First-principles data

We ran PBE+D3(BJ) on WZrS$_4$ [P-6m2] (+3% biaxial strain in the (0001) plane) and found that its energy relative to the unstrained cell is 25.03 meV/atom and its mean in-plane stress, positive in tension is 6.543 GPa. When Si$_4$GeC$_2$Sn [Pm] is calculated with GGA-PBEsol, the shortest distance from Sn to its first shell of neighbours is 2.222 Å and the longest distance from Sn to its first shell of neighbours is 2.222 Å. We ran r²SCAN on ordered Sn$_{0.75}$Si$_{0.25}$O$_2$ [R-3] and found that its calculated smallest direct gap is 1.671 eV. We ran MACE-MPA-0 (machine-learned potential) on wurtzite indium monoarsenide [P6$_3$mc] and found that its elastic constant C44 is 19.78 GPa, its Poisson's ratio (Hill average) is 0.315, its Vickers hardness (empirical estimate) is 3.359 GPa, its longitudinal speed of sound in a polycrystal is 3.942 km/s, its transverse speed of sound in a polycrystal is 2.049 km/s and its elastic Debye temperature is 220.4 K. Measurements on InAs (F-43m) find a Poisson's ratio of 0.3, a longitudinal speed of sound of 4.28 km/s and a transverse speed of sound of 2.35 km/s. Measurements on InAs (sphalerite, F-43m) find a Vickers hardness of 3.3 GPa and a Debye temperature of 262 K (0 K). When Ba$_3$SrNb$_2$O$_9$ [P6$_3$/mmc] is calculated with HSE06@PBE, the calculated band gap is 5.34 eV. We ran MACE-MPA-0 (machine-learned potential) on AlGaB$_2$As$_4$ [P-42m] (remark: without LO-TO splitting) and found that its highest zone-center phonon is 401 cm-1. When CaCu5-type LaCo$_5$ (-1.2% biaxial strain in the (11-20) plane) is calculated with GGA-PBEsol, the magnetic moment is 1.12 μB/atom. Experimentally, unstrained LaCo5 (P6/mmm) has a saturation moment per atom of 1.41 μB (4.2 K, magnetization). When cadmium zirconate (CdZrO$_3$) [Pm-3m] is calculated with r²SCAN, the formation energy is -2.37 eV/atom. When CrFeO$_3$ [R32] (+1.5% biaxial strain in the (11-20) plane) is calculated with PW91, the largest spin moment on one atom is 3.808 μB. When MgZn$_2$Te$_3$ [Imm2] is calculated with GGA-PBEsol, the density is 5.007 g/cm³, the mean distance to the nearest neighbour is 2.654 Å, the lattice constant a is 4.361 Å, the lattice constant b is 13.15 Å, the lattice constant c is 6.223 Å and the mean distance from the Te site to its 4 nearest neighbours is 2.685 Å. When IrAg$_2$CuAl$_2$ [P-4m2] is calculated with LDA, the density of states within about 0.2 eV of the Fermi level is 0.332 states/eV per atom. When Ag$_2$AuAsCl$_6$ [Fm-3m] is calculated with PET-MAD-S 1.6 (machine-learned potential), the lowest optical phonon at the zone centre (negative if imaginary) is -115.7 cm⁻¹. We ran LAK on Al$_3$PAsSb [P3m1] and found that its volume is 24.8 Å³/atom. When Ag$_6$InSn [P4/mmm] (+2% uniaxial strain along [001]) is calculated with GGA-PBEsol, the lattice constant a is 4.120 Å, the lattice constant c is 8.482 Å, the density is 10.16 g/cm³, the mean distance to the nearest neighbour is 2.913 Å, the shortest distance from In to its first shell of neighbours is 2.913 Å and the longest distance from In to its first shell of neighbours is 2.946 Å. When ordered Ga$_{0.5}$Al$_{0.5}$N [R3m] (+3% biaxial strain in the (11-20) plane) is calculated with r²SCAN, the energy relative to the unstrained cell is 26.85 meV/atom and the mean in-plane stress, positive in tension is 12.66 GPa. When CaCo$_2$Ge$_2$ [I4/mmm] (on the lattice of CaPd2Ge2) is calculated with AM05, the magnetic moment is 0.21 μB/atom. When La$_2$FeGaO$_6$ [R-3] (on the lattice of La2FeAlO6) is calculated with GGA-PBE, the mean distance to the nearest neighbour is 2.058 Å and the mean distance from the Ga site to its 6 nearest neighbours is 1.973 Å. When Zr$_2$GaBi [Amm2] (+3% shear strain between [001] and [010]) is calculated with GGA-PBEsol, the mean distance to the nearest neighbour is 2.747 Å, the shortest distance from Ga to its first shell of neighbours is 2.640 Å and the longest distance from Ga to its first shell of neighbours is 2.860 Å. We ran MACE-MPA-0 (machine-learned potential) on LiIrZn$_2$ [Fm-3m] and found that its formation energy is -0.33 eV/atom. When NbMo$_3$ [Cmmm] is calculated with r²SCAN, the density of states within about 0.2 eV of the Fermi level is 0.470 states/eV per atom and the mean Fermi velocity is 7.307 10⁵ m/s. We ran SevenNet-0 (machine-learned potential) on ordered NiGe$_{0.5}$Si$_{0.5}$ [P2$_1$/m] (-1% uniaxial strain along [010]) and found that its energy relative to the unstrained cell is 0.134 meV/atom and its uniaxial stress, positive in tension is -0.346 GPa. When Zn$_4$SnSeTe$_4$ [P4mm] is calculated with rev-vdW-DF2 (remark: doubtful), the density of states within about 0.2 eV of the Fermi level is 0.415 states/eV per atom. When rock-salt lead monotelluride [Fm-3m] is calculated with GW (G0W0 from LDA), the calculated smallest direct gap is 0.905 eV. Experimentally, it has a smallest direct gap of 0.32 eV (rocksalt, 300 K). We ran GGA-PBEsol on SnSi [Pmma] (-3% biaxial strain in the (010) plane) and found that its lattice constant a is 4.121 Å, its lattice constant b is 4.305 Å, its lattice constant c is 11.69 Å, its density is 4.703 g/cm³, its mean distance to the nearest neighbour is 2.529 Å and its shortest distance from Si to its first shell of neighbours is 2.395 Å. We ran PET-OMat-S (machine-learned potential) on CoNi$_3$ [R-3m] and found that its shear modulus (Hill average) is 97.23 GPa, its Young's modulus (Hill average) is 250.5 GPa, its elastic constant C11 is 357.6 GPa, its elastic constant C12 is 132.9 GPa, its elastic constant C13 is 103.8 GPa and its elastic constant C33 is 379.2 GPa. When Ag$_4$PdCuSn$_2$ [Pm] (+1.5% biaxial strain in the (001) plane, other dimensions held) is calculated with vdW-DF-C09, the density of states within about 0.2 eV of the Fermi level is 0.300 states/eV per atom. When SnSrTi2O6 [P4/mmm] is calculated with GGA-PBE, the formation energy is -2.68 eV/atom. When ScCu$_2$GaO$_4$ [P-3m1] is calculated with LDA+U, the volume is 11.5 Å³/atom. When ScSb$_3$Se$_3$Te$_3$ [Cm] is calculated with HSE, the calculated smallest direct gap is 1.246 eV. We ran GGA-PBEsol on ScInAl$_2$O$_6$ [R32] (R32 order with 100% unlike pairs) and found that its volume is 10.3 Å³/atom. We ran GGA-PBEsol on Si$_4$GeC$_3$ [P-43m] (+2% biaxial strain in the (001) plane) and found that its volume is 13.0 Å³/atom. When SnPbGe2 [Cm] is calculated with r2SCAN+D3(BJ), the density of states within about 0.4 eV of the Fermi level is 0.092 states/eV per atom.